{"compound": "V2CuGe", "space_group": "Ama2", "method": "r2SCAN", "energy of formation [eV/atom]": 0.0}
{"compound": "SrFeHgGa2", "space_group": "P4/mmm", "method": "SevenNet-0 (machine-learned potential)", "remark": "not the ground state", "volume [Å³/atom]": 22}
{"compound": "Nb5Pt", "space_group": "C2/m", "method": "PBEsol", "lowest optical phonon at the zone centre (negative if imaginary) [cm⁻¹]": 109.6}
{"compound": "Sr2PbO4-type cadmium orthostannate", "measured": "a = 5.546, b = 9.888, c = 3.193 Å (diffraction, on the paper's own axes)", "method": "r2SCAN", "lattice constant a [Å]": 5.606, "lattice constant b [Å]": 9.967, "lattice constant c [Å]": 3.209, "density [g/cm³]": 7.548, "mean distance to the nearest neighbour [Å]": 2.134}
{"compound": "CoNi12Cu3", "space_group": "P4/mmm", "method": "PBEsol", "transverse speed of sound in a polycrystal [km/s]": 3.200, "elastic Debye temperature [K]": 485.9}
{"compound": "Ru6BSi2", "space_group": "P-62m", "method": "r2SCAN", "energy of formation [eV/atom]": -0.3}
{"compound": "K2H4CoS2O10", "space_group": "P-1", "method": "PBEsol+U", "largest spin moment on one atom [μB]": 2.691}
{"compound": "Cu2HgSiS4", "space_group": "I-42m", "method": "HSE06", "energy of formation [eV/atom]": -0.5}
{"compound": "ScAg2GaS4", "space_group": "C2", "system": "I-4-ordered", "method": "HSE06", "calculated band gap [eV]": 3.0}
{"compound": "Sc4In3N7", "space_group": "I4mm", "method": "HSE06", "calculated band gap [eV]": 1.3}
{"compound": "MgZrCd", "space_group": "P4/nmm", "method": "rSCAN", "calculated band gap [eV]": 0.0}
{"compound": "Mg3Hg2Se5", "space_group": "I-4m2", "system": "ε_biax = -0.75% in the (001) plane", "method": "HSE06", "volume [Å³/atom]": 27}
{"compound": "MnSbS2Br", "space_group": "C2/m", "method": "HSEsol", "calculated band gap [eV]": 1.9}
{"compound": "Hf5Mn4Cu", "space_group": "P4/mmm", "method": "LDA", "energy of formation [eV/atom]": -0.2}
{"compound": "GdCoGe3", "space_group": "I4mm", "method": "HSE06", "net moment [μB/atom]": 1.4}
{"compound": "Pb2ZrTiN4", "space_group": "P4mm", "method": "r2SCAN+rVV10", "calculated band gap [eV]": 0.7}